First-principles data

| Compound | Symmetry | System | Method | Remark | Result | measured |
|---|---|---|---|---|---|---|
| o-hafnium oxide | Pca2_1 | - | HSE06 hybrid DFT | - | lattice constant a 5.245 Å; cell parameter along the b axis 5.034 Å; lattice parameter c 5.061 Å; mass density 10.46 g/cc; mean NN distance 2.062 Å; minimum nearest-neighbour distance 2.035 Å | HfO2 (phase not stated): density 10.108 g/cm³ (X-ray diffraction) |
| hexagonal CaIn3 | P6_3/mmc | - | r2SCAN meta-GGA | - | lattice constant a 6.766 Å; lattice parameter c 5.230 Å | - |
| cinnabar mercury telluride | - | substitutional P impurity at the Hg site, 1 in 12 | r2SCAN meta-GGA | - | lattice constant a 4.597 Å; lattice parameter c 10.44 Å; ⟨d⟩ from the doped site to its 2 NNs 2.494 Å; atomic volume change ΔΩ/Ω_0 -1.600 % | - |
| Sr2InSn | P21/m | - | r2SCAN meta-GGA | - | lattice constant a 6.636 Å; cell parameter along the b axis 4.675 Å; lattice parameter c 9.646 Å | - |
| monoclinic BiMnSe3 | P2_1/m | - | DFT (PBEsol) | - | lattice constant a 5.984 Å; cell parameter along the b axis 3.638 Å; lattice parameter c 10.59 Å; mass density 7.217 g/cc; mean NN distance 2.589 Å; lattice angle β of the conventional cell 91.48 deg | - |
| wolframite-type scandium tantalate | P2/c | substitutional Se impurity at the Sc site, 1 in 4 | r2SCAN meta-GGA | - | lattice constant a 4.855 Å; cell parameter along the b axis 5.729 Å; lattice parameter c 5.174 Å; ⟨d⟩ from the doped site to its 6 NNs 2.256 Å; atomic volume change ΔΩ/Ω_0 2.760 % | - |
| tetragonal Ru2Ge3 | P-4c2 | substitutional Ag impurity at the Ru site (site 1 of 3), 12.5% Ag | r2SCAN meta-GGA | - | lattice constant a 5.811 Å; lattice parameter c 9.291 Å; ⟨d⟩ from the doped site to its 6 NNs 2.585 Å; atomic volume change ΔΩ/Ω_0 2.801 % | - |
| rhombohedral Zr4P3S | R-3m | - | r2SCAN meta-GGA | - | lattice constant a 3.732 Å; lattice parameter c 36.91 Å | - |
| BaSr3O4 | Pm-3m | S substituting for O (next to 6 Sr), 1 in 16 | r2SCAN meta-GGA | - | lattice constant a 5.331 Å; ⟨d⟩ from the doped site to its 6 NNs 2.839 Å; atomic volume change ΔΩ/Ω_0 3.420 % | - |
| rhombohedral Al6Ge5 | R-3c | substitutional Sn impurity at the Ge site (6-fold site), 1 in 20 | r2SCAN meta-GGA | - | lattice constant a 11.48 Å; lattice parameter c 11.70 Å; ⟨d⟩ from the doped site to its 6 NNs 2.741 Å; atomic volume change ΔΩ/Ω_0 1.235 % | - |
| monoclinic Mg2HfTi3O10 | Cm | - | HSE06 hybrid DFT | - | lattice constant a 9.855 Å; cell parameter along the b axis 3.791 Å; lattice parameter c 10.08 Å | - |
| orthorhombic magnesium orthosilicate (Mg2SiO4) | Cmc2_1 | substitutional Pd impurity at the Si site, 25% Pd | HSE06 hybrid DFT | - | lattice constant a 2.808 Å; cell parameter along the b axis 9.451 Å; lattice parameter c 9.472 Å; ⟨d⟩ from the doped site to its 6 NNs 1.975 Å; atomic volume change ΔΩ/Ω_0 3.865 % | - |
| orthorhombic NbNi4 | Imma | - | r2SCAN meta-GGA | - | lattice constant a 3.790 Å; cell parameter along the b axis 5.061 Å; lattice parameter c 12.29 Å; mass density 9.237 g/cc; mean NN distance 2.419 Å; minimum nearest-neighbour distance 2.336 Å | - |
| monoclinic YRuAl11 | C2/m | substitutional Sr impurity at the Y site, 1 in 4 | r2SCAN meta-GGA | - | lattice constant a 5.210 Å; cell parameter along the b axis 12.65 Å; lattice parameter c 7.064 Å; ⟨d⟩ from the doped site to its 20 NNs 3.388 Å; atomic volume change ΔΩ/Ω_0 0.962 % | - |
| FeNb2S6 | - | substitutional P impurity at the S site (site 1 of 3) in a sheet, 1 in 18 | r2SCAN meta-GGA | doubtful: the cell's symmetry or starting geometry may have kept it from a lower structure | lattice constant a 3.281 Å; cell parameter along the b axis 17.77 Å; geometric thickness (center to center of the outermost atoms) 3.611 Å; ⟨d⟩ from the doped site to its 3 NNs 2.464 Å; areal strain based on area per atom -0.212 % | - |
| orthorhombic nickel monosilicide | Pnma | - | r2SCAN meta-GGA | - | lattice constant a 5.131 Å; cell parameter along the b axis 3.327 Å; lattice parameter c 5.575 Å; mass density 6.057 g/cc; mean NN distance 2.264 Å; minimum nearest-neighbour distance 2.264 Å | a = 5.18, b = 3.34, c = 5.62 Å (diffraction, on the paper's own axes), density 5.92 g/cm³ (orthorhombic, theoretical density) |
| 1T-titanium disulfide | - | substitutional Fe impurity at the Ti site, 1 in 9 | r²SCAN+rVV10 | - | lattice constant a 3.402 Å; lattice parameter c 5.726 Å; ⟨d⟩ from the doped site to its 6 NNs 2.398 Å; atomic volume change ΔΩ/Ω_0 -0.737 % | - |
| hexagonal Ca2PdAl3 | P6_3/mmc | substitutional Sr impurity at the Ca site, 1 in 12 | r2SCAN meta-GGA | - | lattice constant a 5.616 Å; lattice parameter c 8.915 Å; ⟨d⟩ from the doped site to its 16 NNs 3.331 Å; atomic volume change ΔΩ/Ω_0 0.966 % | - |
| AuAgS4 | P2/c | As substituting for S (site 1 of 2), 1 in 16 | r2SCAN meta-GGA | - | lattice constant a 8.052 Å; cell parameter along the b axis 4.217 Å; lattice parameter c 8.699 Å; average distance from the dopant site to its nearest neighbor 2.205 Å; atomic volume change ΔΩ/Ω_0 0.276 % | - |
| orthorhombic CdHg2SeTe2 | Cmc2_1 | - | r2SCAN meta-GGA | - | lattice constant a 13.63 Å; cell parameter along the b axis 7.857 Å; lattice parameter c 7.454 Å; mass density 7.056 g/cc; mean NN distance 2.730 Å; minimum nearest-neighbour distance 2.660 Å | - |
| monoclinic CsH6AsC2Se2 | C2/c | substitutional Bi impurity at the As site, 1 in 4 | HSE06 hybrid DFT | - | lattice constant a 10.20 Å; cell parameter along the b axis 10.36 Å; lattice parameter c 9.980 Å; ⟨d⟩ from the doped site to its 2 NNs 2.224 Å; atomic volume change ΔΩ/Ω_0 2.323 % | - |
| triclinic LiMoS2 | P-1 | substitutional N impurity at the S site (site 3 of 4), 1 in 24 | r2SCAN meta-GGA | - | lattice constant a 6.239 Å; cell parameter along the b axis 6.669 Å; lattice parameter c 6.777 Å; ⟨d⟩ from the doped site to its 6 NNs 2.380 Å; atomic volume change ΔΩ/Ω_0 -0.556 % | - |
| hexagonal Ba4SrGaAl5 | P-6m2 | - | r2SCAN meta-GGA | - | lattice constant a 6.024 Å; lattice parameter c 10.99 Å | - |
| hexagonal Zr5FeSb3 | P6_3/mcm | substitutional Bi impurity at the Sb site, 1 in 12 | DFT (PBEsol) | - | lattice constant a 8.560 Å; lattice parameter c 5.728 Å; ⟨d⟩ from the doped site to its 13 NNs 3.198 Å; atomic volume change ΔΩ/Ω_0 0.450 % | - |